With HSE06, we obtain for Sr2MgAl3 (No. 8) an electronic density of states near the Fermi level (within about 0.2 eV) of 0.373 states/eV per atom. Calculations on Co4CuSn5 (No. 123) with LDA yield an electronic density of states near the Fermi level (within about 0.2 eV) of 0.856 states/eV per atom, a spin polarisation in the vicinity of the Fermi level of -40.00 % and a largest local magnetic moment (spin contribution) of 0.485 Bohr magnetons. Calculations on Cs2RuI6 (Fm-3m) (on the lattice of Rb2RuI6) with r2SCAN yield an average nearest-neighbour interatomic distance of 2.997 Å and a ⟨d⟩ from the Cs site to its 12 NNs of 4.003 Å. With PBEsol, we obtain for La4Ni8AgPtSb6 (No. 121) an enthalpy of formation of -0.68 eV atom⁻¹. With rVV10, we obtain for C26H18N4Ni (Cmc21) (at 6 GPa) (remark: doubtful: the cell isn't fully relaxed) a hole effective mass (harmonic mean over directions) of 2.006 m0. Calculations on beryllium oxide (BeO) (No. 136) (-0.5% equibiaxial strain in (001)) with PBE0@PBE yield a theoretical direct gap E_g,dir of 9.889 eV. Experiment gives unstrained BeO (P63mc) a band gap of 10.5 eV. With HSE06, we obtain for SiBi4Se7 (P-3m1) a theoretical VBM–CBM gap of 0.82 eV. With r2SCAN, we obtain for W2Au10Zn3Pd (No. 38) (-1.5% equibiaxial strain in (001)) an atomic volume of 16.4 Å^3/atom. Calculations on Au3Ag4Cu2Sn3 (No. 156) with PET-MAD-S 1.6 (machine-learned potential) yield an enthalpy of formation of 0.15 eV atom⁻¹. With DD-RSH-CAM, we obtain for RbMnBi (P4/nmm) a theoretical direct gap E_g,dir of 1.042 eV and a largest local magnetic moment (spin contribution) of 4.595 Bohr magnetons. In experiments on it, the ordered moment is 4.24 μB (powder, for Mn, 4.2 K, neutron diffraction). Calculations on bismuth diselenide (BiSe2) (No. 12) (-0.75% equibiaxial strain in (001)) with HSE06+D3(BJ) yield a theoretical direct gap E_g,dir of 1.345 eV. Calculations on HgGeSe (No. 11) with MGGAC (remark: doubtful) yield an optical constant n at 589 nm of 4.243. With r2SCAN, we obtain for Sc4P2SbAsO16 (No. 71) (+2.4% uniaxial strain parallel to [010]) a unit-cell edge length a of 6.365 Å, a b-axis lattice constant of 6.838 Å, a c of 11.67 Å, a calculated density of 4.541 g/cm3, an average nearest-neighbour interatomic distance of 1.815 Å and a smallest first-neighbour distance of antimony of 1.900 Å. Calculations on YHfFe2CGe2 (No. 8) (under 5 GPa) with SG4 yield an atomic volume of 14.1 Å^3/atom. With r2SCAN, we obtain for copper zinc germanium selenide (Cu2ZnGeSe4) (No. 5) an atomic volume of 21.8 Å^3/atom. As measured, Cu2ZnGeSe4 (I-42m) has a volume of 21.73 Å³/atom (diffraction). Calculations on PTlF6 (No. 148) with PBEsol (remark: doubtful) yield an effective mass of electrons of 0.74 m0. Calculations on Rb2TeBr2Cl2I2 (No. 12) with HSE06 yield a smallest first-neighbour distance of iodine of 2.932 Å and a d_max from I to its first coordination shell of 2.932 Å. With r2SCAN, we obtain for SrCu2SiS4 (No. 112) (under 6 GPa) a hole effective mass (harmonic mean over directions) of 1.355 m0. With HSE06, we obtain for TlHgF3 (No. 221) a theoretical direct gap E_g,dir of 5.245 eV and a median optical transition energy of 8.759 eV. With PET-MAD-S 1.6 (machine-learned potential), we obtain for Mg6RhPt5 (No. 65) (-3% uniaxial strain parallel to [010]) an atomic volume of 15.2 Å^3/atom. Calculations on HfNbSe4 (No. 164) with LDA yield an electronic density of states near the Fermi level (within about 0.4 eV) of 0.397 states/eV per atom. With rev-vdW-DF2, we obtain for MgCd2Sn3O6 (No. 99) (remark: doubtful: the gap is so narrow that the bands may be inverted) an effective mass of electrons of 1.01 m0. With RPA@r2SCAN, we obtain for ZnAlNO (No. 26) an enthalpy of formation of -1.73 eV atom⁻¹. Calculations on Mg4Ta2Ni3Pd3 (No. 123) (using the Mg4Ta2Pd3Pt3 cell parameters) with r2SCAN yield a theoretical VBM–CBM gap of 0.00 eV.